Simulation summary

* Nb₃TaAs₂P₂ (Cm, #8), biaxially strained by -3.6% in the (001) plane: MACE-MPA-0 (machine-learned potential) (remark: without LO-TO splitting) highest optical phonon frequency at Γ 362 1/cm
* Lu₄Ba₃O₉ (R32, #155): GGA-PBEsol (remark: without LO-TO splitting) highest optical phonon frequency at Γ 677 1/cm
* Pb₃CdSe₃Te (R3m, #160): HSE (remark: without LO-TO splitting) highest optical phonon frequency at Γ 172 1/cm
* SnLiSb (P3m1, #156): vdW-DF-C09 (remark: doubtful: it relaxed to a cell whose proportions differ from the given one's by over 8%; without LO-TO splitting) highest optical phonon frequency at Γ 221 1/cm
* Ti2Al (P63/mmc): EAM (force field) (remark: without LO-TO splitting) highest optical phonon frequency at Γ 281 1/cm
* Cu₂SiS₃ (Cmc2₁, #36), biaxially strained by +1.5% in the (010) plane: GGA-PBEsol (remark: without LO-TO splitting) highest optical phonon frequency at Γ 531 1/cm
* TiNa₂K₂Te₄ (C222, #21): r²SCAN (remark: without LO-TO splitting) highest optical phonon frequency at Γ 288 1/cm
* Ba2CaMoO6 (C2/m): N12 (remark: without LO-TO splitting) highest optical phonon frequency at Γ 780 1/cm [expt.: Ba2CaMoO6 (Fm-3m): highest zone-centre phonon 802 cm⁻¹ (powder, Raman)]
* SbInF6 (R-3): PET-OMat-S (machine-learned potential) (remark: without LO-TO splitting) highest optical phonon frequency at Γ 516 1/cm
* AlGaBaSe₄ (P4/nbm, #125), biaxially strained by -0.75% in the (001) plane: MACE-MPA-0 (machine-learned potential) (remark: without LO-TO splitting) highest optical phonon frequency at Γ 369 1/cm
* SnGe₂N₄ (Imma, #74): r²SCAN (remark: without LO-TO splitting) highest optical phonon frequency at Γ 802 1/cm
* In2Al3As3P2 (R3m), at 1.5 GPa: r²SCAN (remark: without LO-TO splitting) highest optical phonon frequency at Γ 460 1/cm